Calculated properties

[PET-OMat-S (machine-learned potential)] O3-NaCoO2 (space group R-3m): cell volume per atom = 10 Å³/atom
[DFT-PBEsol] hexagonal Li3P (space group P63/mmc): cell volume per atom = 14 Å³/atom [lab value: volume = 14.63 Å³/atom (167 K, diffraction)]
[DFT-PBEsol] Pt2Si (space group I4/mmm), at 1.5 GPa: cell volume per atom = 15 Å³/atom [lab value: Pt2Si (I4/mmm) at ambient pressure: volume = 15.49 Å³/atom (diffraction)]
[DFT-PBEsol] cubic Zr3Hf (space group Pm-3m): cell volume per atom = 22 Å³/atom
[PET-OMat-S (machine-learned potential)] trigonal TaRe2 (space group P-3m1): cell volume per atom = 16 Å³/atom
[DFT-PBEsol] cubic Sc3BPb (space group Pm-3m): cell volume per atom = 20 Å³/atom [lab value: volume = 19.75 Å³/atom (diffraction)]
[DFT-PBE] rock-salt SrSe (space group Fm-3m): cell volume per atom = 31 Å³/atom [lab value: volume = 30.23 Å³/atom (diffraction)]
[DFT-PBEsol] cubic AgPb3 (space group Pm-3m): cell volume per atom = 27 Å³/atom
[DFT-PBEsol] trigonal TiNbN2 (space group P-3m1): cell volume per atom = 10 Å³/atom
[DFT-r2SCAN] zinc-blende HgTe, under 8 GPa: cell volume per atom = 31 Å³/atom [lab value: HgTe (F-43m) at ambient pressure: volume = 33.70 Å³/atom (diffraction)]
[DFT-PBEsol] monoclinic AlBN2 (space group Cm): cell volume per atom = 8 Å³/atom
[PET-OMAD-S (machine-learned potential)] Be (space group P63/mmc), at 3 GPa: cell volume per atom = 8 Å³/atom [lab value: Be (P63/mmc) at ambient pressure: volume = 8.11 Å³/atom (diffraction)]